Na2BeGe3 (space group Pmma) by r²SCAN+rVV10 -> net spin moment 0.00 μB/atom
tetragonal HgZnF4 (space group I41/a) by r²SCAN+rVV10 -> average volume per atom 12.8 Å3/atom
tetragonal Ba2CoTaO6 (space group I4/mmm) by r2SCAN -> enthalpy of formation -2.77 eV/atom
CoBrCl (space group Cc) by r2SCAN -> net spin moment 0.00 μB/atom
Cs2CuBr4 (space group Pnma) by r2SCAN -> enthalpy of formation -1.38 eV/atom
hexagonal Ca2Cu3GaSb (space group P63/mmc) by r2SCAN -> density ρ 5.22 g/cm^3, energy above the lowest-energy combination of other phases 84 meV atom⁻¹, cohesive energy of the solid 3.51 eV/atom, electronic density of states at the Fermi level N(EF) 0.33 per eV per atom
monoclinic CuNbN2 (space group C2/m) by r²SCAN+rVV10 -> average volume per atom 12.3 Å3/atom
tetragonal KTiO2 (space group I-42d) by r²SCAN+U -> maximum local magnetic moment 0.59 μB, Js 0.00 T, E(lowest non-FM order) − E(FM) -22 meV per magnetic atom
monoclinic VO2 (space group P21/c) by r2SCAN -> maximum local magnetic moment 0.86 μB, Js 0.40 T, absolute spin polarisation at the Fermi level 100 %, E(lowest non-FM order) − E(FM) 55 meV per magnetic atom
LiCaH3 (space group Imma) by r2SCAN -> average volume per atom 9.7 Å3/atom
hexagonal BaZrSi3O9 (space group P-6c2) by HSE06 -> theoretical E_gap 6.52 eV
Ge3N4 (space group I-43d) by r2SCAN -> enthalpy of formation -0.11 eV/atom [experiment: Ge3N4 (phase not stated): formation enthalpy = -61.9 kJ/mol (298 K)]
monoclinic ScAsO4 (space group P21/c) by PBE -> enthalpy of formation -2.12 eV/atom
orthorhombic CePtSi (space group Imm2) by r2SCAN -> density ρ 10.05 g/cm^3, energy above the lowest-energy combination of other phases 35 meV atom⁻¹, cohesive energy of the solid 5.94 eV/atom, electronic density of states at the Fermi level N(EF) 1.00 per eV per atom
monoclinic NaBiO2 (space group Pm) by r²SCAN+rVV10 -> density ρ 7.29 g/cm^3, cohesive energy of the solid 3.80 eV/atom
orthorhombic TeO2 (space group Pca21) by HSE06 -> theoretical minimum direct energy gap 4.78 eV, theoretical band-gap energy (incl. SOC) 4.67 eV, density ρ 5.47 g/cm^3, energy above the lowest-energy combination of other phases 31 meV atom⁻¹ [experiment: TeO2 (alpha-TeO2 (paratellurite), P41212): smallest direct gap = 3.79 eV (powder, diffuse reflectance spectroscopy); TeO2 (amorphous): optical gap = 3.37 eV; TeO2 (α (paratellurite), P41212): density = 6 g/cm³ (single crystal)]
monoclinic HgCd3Se2I4 (space group Pm) by HSE06 -> average volume per atom 42.4 Å3/atom
monoclinic Cu2NiTiO4 (space group P2/m) by r²SCAN+U -> theoretical E_gap 1.19 eV
cubic Cs2LaIO6 (space group Fm-3m) by PBE -> enthalpy of formation -1.56 eV/atom
tetragonal CsNa2CuO2 (space group I4/mmm) by r²SCAN+rVV10 -> enthalpy of formation -1.25 eV/atom
tetragonal GeSi7 (space group I-42m) by PBE -> net spin moment 0.00 μB/atom
tetragonal Mn3FeIr6 (space group P4/mmm), double counting: fixed, kelvin: 600 by PBEsol+DMFT at 600 K with a fixed double counting, paramagnetic -> DMFT spectral gap in the paramagnetic state 0.0 eV, largest long-lived local moment of the paramagnet along a single axis from dynamical mean-field theory 3.1 μB, highest DMFT-calculated instantaneous local moment along the quantization axis 3.37 μB
monoclinic La2IrO6 (space group P21/c) by r2SCAN -> theoretical E_gap 0.00 eV
NiMn2VO6 (space group P1) by r²SCAN+rVV10 -> net spin moment 0.70 μB/atom